PBEsol+SOC run on triclinic Ag6Au2Mn (P-1) finished: net moment = 0.47 μB/atom
MACE-MPA-0 (machine-learned potential) run on Cu4As6N12O (I-43m) finished: longitudinal speed of sound in a polycrystal = 5.154 km/s, transverse speed of sound in a polycrystal = 2.359 km/s, elastic Debye temperature = 339.6 K
PBEsol run on CoGaB2O6 (R-3), spins alternating (10-10) planes finished: net moment = 0.00 μB/atom
r2SCAN+D3(BJ) run on C2H10N2OS3W (P21/c) finished: volume = 11.4 Å³/atom; vs observed: volume = 11.75 Å³/atom (293 K, diffraction)
CAM-B3LYP run on rhombohedral CaSrNaKBr6 (R3) finished: computed band gap = 8.46 eV
LAK run on orthorhombic CoMoSi (Pnma) finished: density of states within about 0.4 eV of the Fermi level = 0.741 states/eV per atom
MACE-MPA-0 (machine-learned potential) run on tetragonal Co2CaBaSi2 (P4mm) (remark: doubtful: it relaxed to a cell whose proportions differ from the given one's by over 8%) finished: shear modulus (Hill average) = 23.65 GPa, Young's modulus (Hill average) = 58.48 GPa, elastic constant C11 = 106.6 GPa, elastic constant C12 = 16.56 GPa, elastic constant C13 = 23.77 GPa, elastic constant C33 = 34.47 GPa
GFN1-xTB (tight binding) run on trigonal AlIn3P3As (P3m1) finished: volume = 25.3 Å³/atom
r²SCAN run on Bi2GeO5 (Cmc21), +2% biaxial strain in the (100) plane finished: mean electron mass = 0.52 m_e
r²SCAN run on trigonal Ca3SeTe2 (P-3m1), on the lattice of Ca3STe2 finished: hole mass (harmonic mean over directions) = 0.369 m_e, shear modulus (Hill average) = 31.68 GPa, Young's modulus (Hill average) = 78.67 GPa, elastic constant C11 = 90.14 GPa, elastic constant C12 = 26.95 GPa
PBEsol run on orthorhombic GaYO3 (Imma) finished: bulk modulus = 182 GPa
DSH run on triclinic C32H26N2O4 (P-1) finished: computed smallest direct gap = 1.941 eV
HSE06 run on Ti3C2Si (P63/mmc), +2% biaxial strain in the (10-10) plane finished: computed band gap = 0.00 eV; vs observed: unstrained Ti3C2Si (P63/mmc): band gap = 0 eV (a metal, no gap)
r²SCAN run on monoclinic Pt3Nb (P21/m), -3.6% biaxial strain in the (010) plane finished: longest distance from Pt to its first shell of neighbours = 2.932 Å, strain normal to the (010) plane = 4.031 %
BEEF-vdW run on orthorhombic Sc3MgS (Cmmm) finished: energy of formation = -0.68 eV/atom
PBEsol run on tetragonal tungsten(VI) oxide (P-421m), +4.5% shear strain between [110] and [001] finished: mean electron mass = 0.33 m_e; vs observed: unstrained WO3 (P21/c): electron mass = 0.9 m_e (298 K, approximate value)
PBEsol run on hexagonal Ir6HfGe6 (P6/mmm) (remark: without LO-TO splitting) finished: top optical phonon = 310 cm-1
HSEsol run on IrTi4Al5 (P4/mmm) finished: computed band gap = 0.00 eV
BEEF-vdW run on rhombohedral ZnSnPb5Se7 (R3m), +2% uniaxial strain along [0001], other dimensions held finished: computed smallest direct gap = 0.781 eV
optB88-vdW run on monoclinic PtTaS2Se2 (P2/m), at 4 GPa finished: density of states within about 0.2 eV of the Fermi level = 0.547 states/eV per atom
r2SCAN+D3(BJ) run on monoclinic SnZrSSe3 (Cm) finished: shortest distance from Sn to its first shell of neighbours = 2.618 Å, longest distance from Sn to its first shell of neighbours = 2.775 Å
LDA run on hexagonal PdLa (P63/mmc) finished: density of states within about 0.2 eV of the Fermi level = 0.690 states/eV per atom, mean Fermi velocity = 4.599 10⁵ m/s
evGW0@r2SCAN run on langasite-type Ca3Al3Si2TaO14 finished: computed smallest direct gap = 7.785 eV
r²SCAN run on orthorhombic In5La4Se13 (Pbam) finished: density = 5.988 g/cm³, mean distance to the nearest neighbour = 2.765 Å, lattice constant a = 12.58 Å, lattice constant b = 22.75 Å, lattice constant c = 4.178 Å, mean distance from the Se site to its first shell of neighbours = 2.921 Å
r2SCAN+rVV10 run on Ga2PSb (Pmc21) (remark: doubtful: it includes the strain energy of another functional's geometry) finished: energy of formation = -0.29 eV/atom
B1WC run on triclinic GaAgP2SeS5 (P1) finished: computed band gap = 2.02 eV
r²SCAN run on monoclinic Au6PdHf (C2/m), C2/m order with 83% unlike pairs finished: density of states within about 0.4 eV of the Fermi level = 0.419 states/eV per atom, energy relative to the C2/m order with 50% unlike pairs = 25.92 meV/atom
r²SCAN run on monoclinic HgCdBeTe3 (Cm) finished: volume = 30.6 Å³/atom
PBEsol run on Ca4AsS2Cl (I4/mmm) finished: elastic constant C13 = 19.23 GPa, elastic constant C33 = 99.09 GPa, elastic constant C44 = 27.06 GPa, Poisson's ratio (Hill average) = 0.224, longitudinal speed of sound in a polycrystal = 5.757 km/s, transverse speed of sound in a polycrystal = 3.433 km/s
EAM (force field) run on Co4Pt5Cu (P4/mmm) finished: volume = 12.9 Å³/atom
r²SCAN run on V3NbAl2N2 (P3m1), +3% biaxial strain in the (11-20) plane (remark: doubtful) finished: energy relative to the unstrained cell = 25.92 meV/atom
r²SCAN run on rhombohedral VZr3HfO10 (R3m) finished: net moment = 0.07 μB/atom